| Compound | Symmetry | System | Theory | Remark | Result | lab value |
|---|---|---|---|---|---|---|
| As | Cmce, #64 | -1.5% uniaxial strain along [001] | PBE+D3(BJ) | - | longest As–neighbour distance in the first coordination sphere 2.515 Å; average Poisson strain 0.274 % | - |
| Sn<sub>2</sub>Si<sub>3</sub>C<sub>5</sub> | Cm, #8 | +1.2% uniaxial strain along [010] | MACE-MPA-0 (machine-learned potential) | - | total energy per atom referenced to zero strain 1.516 meV atom⁻¹; applied uniaxial stress (σ > 0 for tension) 3.197 GPa | - |
| NiPd | P-6m2, #187 | +1.5% biaxial strain in the (10-10) plane | PBE | - | magnetic moment per atom 0.6 μB per atom | - |
| Ga<sub>5</sub>P<sub>4</sub>As | Cm, #8 | - | SCAN | - | orientationally averaged effective hole mass (harmonic average) 0.203 m_e | - |
| Cd2SiO4 | I4/mmm | - | RPBE | - | calculated minimum direct energy gap 1.792 eV | - |
| wurtzite MgTe | P63mc | - | PBE | - | cell volume per atom 34 A^3/atom | volume 33.00 Å³/atom (diffraction) |
| In<sub>4</sub>Cu<sub>7</sub>Ni | P-3m1, #164 | at 12 GPa | PBEsol | - | cell volume per atom 13 A^3/atom | - |
| Ge<sub>3</sub>Si<sub>2</sub> | R3m, #160 | -2.4% biaxial strain in the (0001) plane | PBE | doubtful: the gap is so narrow that the bands may be inverted | orientationally averaged effective hole mass (harmonic average) 0.113 m_e | - |
| AlCu<sub>2</sub>Ni | P2/m, #10 | - | PBEsol | - | d<sub>min</sub>(Cu–first shell) 2.486 Å; longest Cu–neighbour distance in the first coordination sphere 2.706 Å | - |
| ordered Ga₀.₅In₀.₂₅Al₀.₂₅P | P3m1 | - | MACE-MPA-0 (machine-learned potential) | - | formation enthalpy -0.4 eV atom⁻¹ | - |
| SbVN<sub>2</sub>Cl<sub>2</sub> | - | 2D sheet, -0.8% biaxial strain in its plane | PBEsol | - | work function 5.7 eV | - |
| SnSi<sub>5</sub>C<sub>6</sub> | C2, #5 | +2.4% biaxial strain in the (100) plane | PBEsol | - | cell volume per atom 12 A^3/atom | - |
| TaTe<sub>2</sub> | - | 2D sheet | PBE | - | work function 4.8 eV | - |
| Ga<sub>4</sub>As<sub>3</sub>Bi | Pmm2, #25 | - | r2SCAN | - | cell volume per atom 25 A^3/atom | - |
| Ni<sub>2</sub>Pt<sub>4</sub>Ge<sub>3</sub> | Amm2, #38 | -0.5% uniaxial strain along [001] | PBEsol | - | D(E) averaged from about 0.2 eV below to about 0.2 eV above E<sub>F</sub> 0.268 states/eV per atom; total energy per atom referenced to zero strain 0.073 meV atom⁻¹; applied uniaxial stress (σ > 0 for tension) -0.412 GPa | - |
| KSe<sub>4</sub>Cl | F-43m, #216 | at 4.5 GPa | PBE+D3(BJ) | - | D(E) averaged from about 0.2 eV below to about 0.2 eV above E<sub>F</sub> 0.978 states/eV per atom | - |
| Al<sub>3</sub>SbAs<sub>2</sub> | P3m1, #156 | - | PBE | - | K<sub>0</sub> 60 GPa | - |
| AlGa<sub>2</sub>GdO<sub>6</sub> | Cm, #8 | on the lattice of InGa2AlO6 | PBE | doubtful | orientationally averaged effective hole mass (harmonic average) 1.429 m_e | - |
| Al<sub>4</sub>ZnCdO<sub>8</sub> | Cm, #8 | - | SevenNet-0 (machine-learned potential) | - | cell volume per atom 11 A^3/atom | - |
| MoReNa<sub>2</sub>O<sub>6</sub> | R-3, #148 | - | rSCAN | - | D(E) averaged from about 0.2 eV below to about 0.2 eV above E<sub>F</sub> 0.275 states/eV per atom | - |
| GaLaSrO<sub>4</sub> | I4mm, #107 | +1% biaxial strain in the (110) plane | WC | - | conduction-band effective mass 0.71 m_e | - |
| ZnMgO<sub>2</sub> | R-3m, #166 | +1.2% uniaxial strain along [0001] | MACE-MPA-0 (machine-learned potential) | - | cell volume per atom 10 A^3/atom | - |
| ScB<sub>7</sub>N<sub>8</sub> | Cmm2, #35 | - | rev-vdW-DF2 | - | conduction-band effective mass 0.80 m_e | - |
| ScLa<sub>3</sub>O<sub>6</sub> | R3, #146 | - | MACE-MPA-0 (machine-learned potential) | - | K<sub>0</sub> 95 GPa | - |
| monazite-type BiPO<sub>4</sub> | - | - | B3LYP | - | calculated energy gap 5.7 eV | band gap 4.49 eV (powder, diffuse reflectance) |
| ordered W₀.₅Mo₀.₅PI | P6̄m2 | - | WC | - | D(E) averaged from about 0.2 eV below to about 0.2 eV above E<sub>F</sub> 0.644 states/eV per atom | - |
| SnSiO4 | P2 | -1% biaxial strain in the (001) plane | rigid-ion Morse (force field) | - | total energy per atom referenced to zero strain 0.342 meV atom⁻¹; mean in-plane stress (negative in compression) -0.353 GPa | - |
| Zn<sub>5</sub>SeTe<sub>4</sub> | Imm2, #44 | - | PET-OMat-S (machine-learned potential) | - | formation enthalpy -0.5 eV atom⁻¹ | - |
| Al<sub>3</sub>GaB<sub>2</sub>As<sub>6</sub> | Cm, #8 | -1% biaxial strain in the (001) plane | HSEsol | - | calculated minimum direct energy gap 1.013 eV | - |
| Tl<sub>2</sub>IBr | P4/mmm, #123 | - | SevenNet-0 (machine-learned potential) | - | formation enthalpy -0.9 eV atom⁻¹ | - |
| L12 Cu<sub>3</sub>Au | Pm-3m, #221 | -0.8% biaxial strain in the (001) plane | PET-OMat-S (machine-learned potential) | - | total energy per atom referenced to zero strain 0.686 meV atom⁻¹; mean in-plane stress (negative in compression) -1.051 GPa | - |
| SnSiGe<sub>2</sub> | Pmm2, #25 | - | PET-MAD-S 1.6 (machine-learned potential) | - | lowest q = 0 optical phonon frequency ν<sub>opt</sub> (minus sign if imaginary) 76.57 cm-1 | - |